DFT results

- Si₄CGe₃ (space group Amm2, no. 38), neutral F at an interstitial site, 32-atom cell: PBEsol near-Fermi-level density of states (DOS, window half-width ≈ 0.4 eV) 0.176 states/eV per atom
- Cd₅S₂Se₂Te (space group I4̄m2, no. 119): PBEsol cell volume per atom 27.9 Å³ per atom
- CrAl₅ intermetallic (space group P6₃22, no. 182): PBE near-Fermi-level density of states (DOS, window half-width ≈ 0.4 eV) 0.318 states/eV per atom
- Ga₄TeSe₂S (space group P3m1, no. 156): PBE+D3(BJ) lattice parameter along the a axis 3.817 Å, c 15.97 Å
- La4N2Se3 (space group Pnnm), (100) surface, 10.8 Å film: HSEsol E_vac − E_CBM 3.32 eV
- HgZnSeTe (space group P3m1, no. 156), (112̄0)-oriented surface, 6.5 Å film: LAK (remark: doubtful: it includes the strain energy of another functional's geometry) surface energy 0.22 J/m²
- Al₈GeP₇ (space group Cm, no. 8), close pair: PBE (remark: doubtful) pair interaction energy (negative = attractive) -0.714 eV
- ordered Ge₂.₅Si₀.₅N₄ (space group R3̄m, no. 166), neutral Ge monovacancy (6-fold site), 28-atom cell, from the pure elements: PBEsol E_f 7.57 eV
- calcium yttrium telluride (CaY₂Te₄) (space group P2/m, no. 10): revPBE (remark: doubtful: it includes the strain energy of another functional's geometry) formation enthalpy -1.48 eV atom⁻¹
- Nb₂Cr₂CN (space group P4mm, no. 99), (110)-oriented surface, 4.3 Å film: optB88-vdW electron work function 3.97 eV
- LaMnSi2 (space group Cmcm): PBEsol lattice parameter along the a axis 4.107 Å, b-axis length 17.52 Å, c 3.992 Å, volumetric mass density 5.782 g/cm^3, average nearest-neighbor distance 2.538 Å, shortest interatomic contact 2.342 Å [expt.: a = 4.191, b = 17.68, c = 4.073 Å (powder X-ray diffraction, on the paper's own axes)]
- cesium palladium carbide (Cs₂PdC₂) (space group P3̄m1, no. 164), (112̄0)-oriented surface, 11.5 Å film: HSE06@PBE ionization potential (IP) 3.12 eV
- ordered Hf₀.₅Zr₀.₅S₂ (space group P2/m, no. 10), 2D sheet, 2 layers: PBE+D3(BJ) ionization potential (IP) 6.35 eV
- ordered MoS₀.₅Se₁.₅ (space group P2/m, no. 10): r2SCAN+D3(BJ) cell volume per atom 19.8 Å³ per atom
- HfSn₂ intermetallic (space group P6₂22, no. 180), (0001)-oriented surface, 10.3 Å film: PBEsol electron work function 4.06 eV
- orthorhombic zinc germanium nitride, (100)-oriented surface, 13.6 Å film: PBE E_vac − E_CBM 4.36 eV
- TaB2, (11-20) film, about 9 Å thick: PBEsol near-Fermi-level density of states (DOS, window half-width ≈ 0.2 eV) 0.281 states/eV per atom
- ordered Mg₀.₅Zn₀.₅O (space group Cm, no. 8), neutral Mg monovacancy (site 1 of 2), 36-atom cell, from the pure elements: r²SCAN E_f 8.76 eV
- In₃Ga₃S₂Se₄ (space group Cm, no. 8), 2D sheet, 2 layers: PBE+D3(BJ) (remark: doubtful) ionization potential (IP) 5.44 eV
- NaCl-type lanthanum antimonide: PBE (remark: doubtful: it includes the strain energy of another functional's geometry) formation enthalpy -1.27 eV atom⁻¹ [expt.: formation enthalpy -261.1 kJ/mol, or -1.353 eV/atom (300 K, direct-reaction isoperibol calorimetry)]
- strontium magnesium copper antimonide (SrMgCuSb₂) (space group P3m1, no. 156), (112̄0)-oriented surface, 6.7 Å film: PBEsol surface energy 0.50 J/m²
- VB2 (space group Cmmm): PBE near-Fermi-level density of states (DOS, window half-width ≈ 0.4 eV) 0.386 states/eV per atom
- MoC, (10-10) film, about 10 Å thick, with P for the outermost C: PBE near-Fermi-level density of states (DOS, window half-width ≈ 0.2 eV) 0.541 states/eV per atom
- ordered Ta₃Sn₀.₅Ge₀.₅ (space group Pm3̄, no. 200), As replacing Ge, 1 in 4: PBEsol energy of substitution -0.07 eV
- sodium yttrium fluoride (space group R3̄m, no. 166), (112̄0)-oriented surface, 3.8 Å film: LDA ionization potential (IP) 8.32 eV
- Lu₄ScGaAl₂O₁₂ (space group R3, no. 146): PBEsol C33 238.0 GPa, C44 79.39 GPa, Γ-point frequency of the computational cell's topmost phonon branch 665.6 cm^-1
- In₂AlP₂Sb (space group Imm2, no. 44): PBEsol formation enthalpy -0.18 eV atom⁻¹
- VWCo2Si2 (space group Pmc21), (010) surface, 20.4 Å film: PBEsol average nearest-neighbor distance 2.318 Å, slab thickness between the outermost nuclei 19.14 Å, shortest interatomic contact 2.201 Å
- lanthanum cobalt germanide (LaCo₂Ge₂) (space group I4/mmm, no. 139), (101)-oriented surface, 11.4 Å film: PBE average nearest-neighbor distance 2.428 Å, slab thickness between the outermost nuclei 10.51 Å
- aluminum nitride, (112̄0)-oriented surface, 6.3 Å film: LDA (remark: doubtful: it includes the strain energy of another functional's geometry) surface energy 2.50 J/m²
- ordered Sn₀.₂₅Ge₀.₆₂₅Si₀.₁₂₅ (space group P3m1, no. 156), neutral H at an interstitial site, 32-atom cell: PBEsol computed E_LUMO − E_HOMO 0.000 eV
- Mg₃Cd₃Zn₆Se₁₁S (space group P31m, no. 157): PET-MAD-S 1.6 (machine-learned potential) G_Hill 20.93 GPa, polycrystalline Young's modulus (Hill) 55.53 GPa, Γ-point frequency of the computational cell's topmost phonon branch 337.9 cm^-1, ΔE_mix vs. P3m1 MgCdZn₂S₄ and P3m1 MgCdZn₂Se₄ 4.775 meV/atom, Poisson's ratio (Voigt–Reuss–Hill average) 0.327, longitudinal sound velocity v_l (polycrystalline) 4.139 km/s